Simulation summary

- rock salt sodium hydride: optB86b-vdW unit-cell parameter a 4.813 Å; vs measured: a = 4.89 Å (rock salt)
- hexagonal close-packed magnesium: r²SCAN+D3 unit-cell parameter a 3.154 Å, lattice constant c 5.111 Å; vs measured: a = 3.209, c = 5.21 Å (298 K)
- γ′-tetrairon nitride (space group Pm-3m): optB86b-vdW unit-cell parameter a 3.759 Å; vs measured: a = 3.797 Å (γ, powder, in multiphase product, ammonia at 400 C, X-ray diffraction)
- marcasite ruthenium diphosphide: DFT-HSE06 unit-cell parameter a 5.092 Å, b-axis length 5.878 Å, lattice constant c 2.860 Å; vs measured: a = 5.117, b = 5.891, c = 2.871 Å (diffraction, on the paper's own axes)